Cs3Bi2I6Cl3 (space group P-3m1) by r2SCAN+rVV10 → atomic volume 41.7 Å³/atom
Y5Si3 (space group P63/mcm) by r²SCAN → lattice parameter a 8.455 Å, lattice constant c 6.399 Å; vs observed: a = 8.403, c = 6.303 Å
Tl$_{2}$TeBr$_{6}$ (space group P4/mnc), structure relaxed with r2SCAN+rVV10 by HSE06 → calculated E$_{g}$ 2.63 eV; vs observed: optical gap = 2.06 eV (optical)
RbTiO(PO4) (space group Pna21) by AM05 → isotropic modulus of rigidity 50.5 GPa, orientation-averaged Young's modulus 125 GPa, Poisson coefficient ν in the isotropic approximation 0.241, single-crystal elastic constant C11 150 GPa, single-crystal elastic constant C12 40.0 GPa, single-crystal elastic constant C13 45.3 GPa
fluorite-type YH$_{2}$ by RPBE → lattice parameter a 5.246 Å; vs observed: a = 5.2 Å (fluorite)
gamma-Ni$_{31}$Si$_{12}$ by r²SCAN → atomic volume 10.6 Å³/atom; vs observed: volume = 11.01 Å³/atom (diffraction)
B2 NiAl by r2SCAN+D4 → atomic volume 11.6 Å³/atom; vs observed: volume = 11.96 Å³/atom (diffraction)
ZrB$_{12}$ (space group Fm$\bar{3}$m) by vdW-DF-cx → single-crystal elastic constant C33 430 GPa, single-crystal elastic constant C44 251 GPa, single-crystal elastic constant C66 251 GPa; vs observed: C44 = 265 GPa (low-temperature measurement)
SrMg3SiN4 (space group I41/a) by PBE0 → formation energy -1.05 eV/atom
Tl2O3 (space group Ia-3) by r2SCAN0 → lattice parameter a 10.467 Å; vs observed: a = 10.59 Å (D5_3 (bixbyite type), diffraction)
tetragonal BiOI by HSE06+D3 → calculated E$_{g}$ 2.43 eV; vs observed: band gap = 1.89 eV (298 K, indirect, optical absorption)
spinel HgCr$_{2}$Se$_{4}$ by BLYP → formation energy -0.42 eV/atom
CsMnBr$_{3}$ (space group P6$_{3}$/mmc) by r²SCAN → bulk modulus 15 GPa
delta-Er$_{2}$S$_{3}$ (space group P2$_{1}$/m) by PBEsol → formation energy -2.12 eV/atom
cubic Na$_{2}$S by HSE06+D3 → calculated minimum direct band gap 3.80 eV
MnAl$_{2}$O$_{4}$ spinel by revPBE → spin moment per Mn atom 3.91 Bohr magnetons; vs observed: ordered moment = 3.3 μB (spinel, for Mn, neutron diffraction)